Simulation summary

crystal	symmetry	case	experiment	method	result
Cd3STe2(11-20) slab	P3m1, no. 156	thickness t = 6.6 Å	-	r2SCAN+D3(BJ)-ATM	γ_surf 0.37 J m⁻²
FeSi2	Fm-3m	(110) surface, 5.7 Å film	FeSi2 (Cmce): work function 4.7 eV (film, ultraviolet photoelectron spectroscopy)	DFT-PBEsol	electron work function 4.86 eV